RS-DDH gives cubic perovskite ZnAgF₃ a theoretical band gap of 5.1 eV.
HSE06 gives Cd2Zn2SeTe3 (Pmm2) a theoretical band gap of 1.5 eV.
HSE12 predicts that Au4TeSeS6 (P1) has a theoretical band gap of 2.0 eV.
HSE06 gives rock salt nickel oxide (remark: doubtful) a theoretical band gap of 3.0 eV. In experiments on it, the band gap is 4.0 eV (rock-salt, approximate, gap for the d states).
r²SCAN predicts that LaYFe2CSi2 (Cm) (-2.4% uniaxial strain along [010]) has a theoretical band gap of 0.0 eV.
HSE06 predicts that SnSeO₅ (#15) (at 3 GPa) has a theoretical band gap of 3.8 eV.
HSE06 gives ScNi (#221) a theoretical band gap of 0.0 eV.
CAM-B3LYP gives Al₅BNP₃As₂ (#6) (-1% biaxial strain in the (100) plane) (remark: doubtful) a theoretical band gap of 3.5 eV.
HSE06 predicts that RbCuMnTe2 (I-4m2) has a theoretical band gap of 1.8 eV.
GGA-PBEsol predicts that Nb3Ru4Pt (I4/mmm) has a theoretical band gap of 0.0 eV.
EV93 gives Zn₆MgS₆Se (#160) a theoretical band gap of 2.3 eV.
r²SCAN predicts that Bi₂MgO₄ (#12) has a theoretical band gap of 2.0 eV.
HSE06 predicts that Hg₃ZnSTe₃ (#25) has a theoretical band gap of 0.2 eV.
PBEsol+SOC predicts that PtCo₄ (#87) (spins parallel) has a theoretical band gap of 0.0 eV.
HSE06 predicts that MgZrTe2 (P63/mmc) has a theoretical band gap of 0.5 eV.
HSE06 gives GaRu₃Ge₂ (#187) a theoretical band gap of 0.0 eV.
HSE06 gives MgGeO3 (Pnma) (on the lattice of MgSiO3) a theoretical band gap of 6.6 eV. Experimentally, unstrained MgGeO3 (Pbca) has an optical gap of 5.68 eV (polycrystal, 295 K, diffuse reflectance).
vdW-DF-C09 gives nickel digermanide (#12) (-1.5% uniaxial strain along [100]) a theoretical band gap of 0.0 eV.
HSE06 gives NiRuSi (#129) a theoretical band gap of 0.0 eV.
LDA predicts that CdMgGe (#216) (+1.5% uniaxial strain along [111]) has a theoretical band gap of 0.0 eV.
LDA predicts that V8CrMo3 (C2/m) has a theoretical band gap of 0.0 eV.
HSE06 gives CuAg₇ (#12) a theoretical band gap of 0.0 eV.
HSE12s gives Bi₂AuCuBa₄ (#123) a theoretical band gap of 0.3 eV.
HSE06 predicts that anti-ThCr2Si2-type BiGd₂O₂ (+1.5% shear strain between [100] and [001]) has a theoretical band gap of 0.0 eV.